Computed values

Formula, Space group, System, Method, Remark, Calculated E_gap [eV], lab value
In3GaTe4, "I422, No. 97", "-2.4% uniaxial strain along [001], other dimensions held", DFT-PBEsol, -, 0.0, -
RuCoSi4, P4/mmm, at 16 GPa, PW91, -, 0.0, -
Rb2Te, P63/mmc, on the lattice of K2Te, GW (G0W0 from PBE), -, 3.5, unstrained Rb2Te (phase not stated): band gap = 3.3 eV
WZ GaAs, -, +2.4% uniaxial strain along [0001], AM05, doubtful: the gap is so narrow that the bands may be crossed or inverted, 0.1, "GaAs (phase not stated): band gap = 1.5 eV (p-type, from I-V curves on (110) surface, scanning tunneling spectroscopy)"
TaW2MoSe8, "P3m1, No. 156", "-3.6% biaxial strain in the (0001) plane, other dimensions held", PBE+D3(BJ), -, 0.0, -
SnSiGe2, "R3m, No. 160", -0.8% uniaxial strain along [0001], DFT-PBE, -, 0.0, -
Pb2ZrHfO6, Pmm2, -, DFT-HSE06, -, 3.2, -
WMo3S8, "Pmm2, No. 25", at 4.5 GPa, PBE+D3(BJ), -, 0.5, -
NbRu3O8, Cmmm, -1% biaxial strain in the (100) plane, DFT-PBE, -, 0.0, -
Y4AsO4Cl, "P2/m, No. 10", "+1% uniaxial strain along [010], other dimensions held", PBE0@PBE, -, 2.6, -
orthorhombic WTe2, -, +0.75% shear strain between [010] and [100], r²SCAN+D3(BJ), -, 0.0, "WTe2 (1T' monolayer, Pmn21): band gap = 0.06 eV (monolayer, film, doped, ARPES)"
GaAlSb2, "P3m1, No. 156", +1.5% uniaxial strain along [1-100], DFT-PBE, -, 0.2, -
SnGeO4, "Cmmm, No. 65", +3.6% shear strain between [001] and [010], GW (G0W0 from PBE), -, 2.6, -
MgGeAs2, "R-3m, No. 166", -, r²SCAN+D3(BJ), -, 0.0, -
La2YNbO7, "Ama2, No. 40", -, HSE06@PBE, -, 4.9, -
BaSr3Si4N8, "Cm, No. 8", +1.5% biaxial strain in the (001) plane, HSE06@PBE, -, 3.9, -
TiNbGa2, Pmmm, -, DFT-PBEsol, -, 0.0, -
LiAlO2, "P3m1, No. 156", -, DFT-r2SCAN, -, 2.8, -
GeZrO3, "Pm-3m, No. 221", -, HSE06@PBE, -, 2.8, -
Pt2ZnSn, "F-43m, No. 216", at 4 GPa, DFT-PBEsol, -, 0.0, -
hexagonal GaN, -, -, PW91, -, 1.7, "band gap = 3.39 eV (2H, direct)"
Sc4AlN5, "R-3m, No. 166", -, DFT-r2SCAN, -, 0.6, -
antiferroelectric orthorhombic PbHfO3, -, -0.5% uniaxial strain along [010], HSE06@PBE, -, 3.8, "unstrained PbHfO3 (perovskite, Pbam): band gap = 3.4 eV (optical measurement)"
rhodochrosite (MnCO3), "R-3c, No. 167", +0.5% uniaxial strain along [11-20], DFT-PBEsol, -, 2.1, -